Computed values

When GaAl2N3 in P-3m1 is calculated with PBEsol, the theoretical band gap is 2.82 eV. When GaAl2N3 (alloy, P63mc) is measured, the band gap is 4.87 eV (film, optical transmittance and reflectance).